Simulation summary

According to PBE, Fe₂Ni₂O (Cmmm, no. 65) (+0.75% uniaxial strain along [001]) has a calculated band gap of 0.00 eV. According to LDA, Cr₂SeTe (Pmn2₁, no. 31) (+2.4% uniaxial strain along [100]) has a calculated band gap of 0.00 eV. At the PBE0 level, MoSe₄W (P-6m2, no. 187) (-1.5% biaxial strain in the (0001) plane) shows a calculated band gap of 1.98 eV. When Mo0.5W0.5Se2 (monolayer, P63/mmc) is measured, the optical gap is 1.65 eV (monolayer, 12 K, photoluminescence). According to optB88-vdW, galena (PbS) has a calculated band gap of 0.62 eV. As measured, it has a band gap of 0.4 eV (galena).